Vashishta (force field) gives α-quartz silicon(IV) oxide (-2% biaxial strain in the (0001) plane) a volume of 12.2 Å³/atom. Experiment gives unstrained SiO2 (P3221) a volume of 12.57 Å³/atom (diffraction).
DFT (PBEsol) gives rhombohedral Hg2Zn5S6Te (No. 160) a volume of 22.1 Å³/atom.
PET-OMat-S (machine-learned potential) predicts that rhombohedral ruthenium niobium nitride (Ru2Nb3N5) (No. 166) (at 3 GPa) has a volume of 10.4 Å³/atom.
MACE-MPA-0+D3(BJ) (machine-learned potential) predicts that monoclinic WSTe (No. 6) has a volume of 20.6 Å³/atom.
optB88-vdW gives cubic ZrPdSn intermetallic (No. 216) a volume of 22.1 Å³/atom. Experimentally, ZrPdSn (F-43m) has a volume of 21.05 Å³/atom (diffraction).
DFT (PBE) predicts that rock-salt TiN (Fm-3m) has a volume of 9.6 Å³/atom. As measured, it has a volume of 9.51 Å³/atom (diffraction).
DFT-LDA gives cubic Ni2AgSn intermetallic (No. 225) a volume of 13.7 Å³/atom.
DFT-LDA gives orthorhombic zinc tin diphosphide (No. 31) a volume of 21.9 Å³/atom.
MACE-MPA-0 (machine-learned potential) predicts that orthorhombic rubidium sodium selenide (RbNaSe) (No. 63) has a volume of 35.4 Å³/atom.
PET-OMat-S (machine-learned potential) gives orthorhombic ordered NiP0.5As0.5 (No. 38) a volume of 13.5 Å³/atom.
PET-OMAD-S (machine-learned potential) predicts that tetragonal hafnium zirconium niobium nitride (Hf2ZrNb2N5) (No. 107) has a volume of 11.1 Å³/atom.
DFT (PBE) gives orthorhombic ScNbMo2Fe2 intermetallic (No. 44) (+0.5% uniaxial strain along [010]) a volume of 15.5 Å³/atom.
vdW-DF2 gives enargite Cu3AsS4 (-0.75% biaxial strain in the (001) plane) a volume of 20.8 Å³/atom. Experiment gives unstrained Cu3AsS4 (Pmn21) a volume of 18.27 Å³/atom (diffraction).
DFT (PBE) predicts that α-elemental gallium has a volume of 20.5 Å³/atom. As measured, it has a volume of 19.59 Å³/atom (diffraction).
PET-MAD-S 1.6+D3(BJ) (machine-learned potential) predicts that trigonal ordered In0.5Ga0.5S0.5Te0.25Se0.25 (No. 143) has a volume of 26.7 Å³/atom.
DFT (PBE) gives monoclinic lanthanum vanadium oxide (La2V2O9) (No. 12) (at 5 GPa) a volume of 13.1 Å³/atom.
SevenNet-l3i5 (machine-learned potential) predicts that tetragonal lead niobium zirconium oxide (Pb2NbZrO6) (No. 123) has a volume of 14.5 Å³/atom.
PBE+D3(BJ) predicts that hexagonal molybdenum niobium selenide (MoNbSe4) (No. 187) has a volume of 20.4 Å³/atom.
PBE+U gives DyGd2Ni7C2 (P63/mmc) a volume of 13.3 Å³/atom.
Stillinger-Weber (force field) predicts that tetragonal ordered HgTe0.5S0.5 (No. 115) has a volume of 29.1 Å³/atom.
DFT (PBE) gives tetragonal MoAl2 intermetallic (No. 141) a volume of 15.2 Å³/atom.
DFT-LDA predicts that trigonal Ag5Cu2In5 intermetallic (No. 156) has a volume of 18.3 Å³/atom.
PET-MAD-S 1.6+D3(BJ) (machine-learned potential) predicts that tetragonal ordered Ti0.25Zr0.75O2 (No. 139) (at 6 GPa) has a volume of 10.2 Å³/atom.
DFT (PBEsol) gives trigonal Ga4Al2N3As3 (No. 156) a volume of 16.3 Å³/atom.